Experimentally, bulk Bi2Se2Te (alloy, R-3m) has a band gap of 0.25 eV (ARPES at 10-80 K). According to PBEsol+D3, an isolated sheet of Bi2Se2Te in R3m (1 ML) has a computed E_gap of 0.8 eV. According to GGA-PBEsol, Ag8AuPt2 in C2/m has a computed E_gap of 0.0 eV.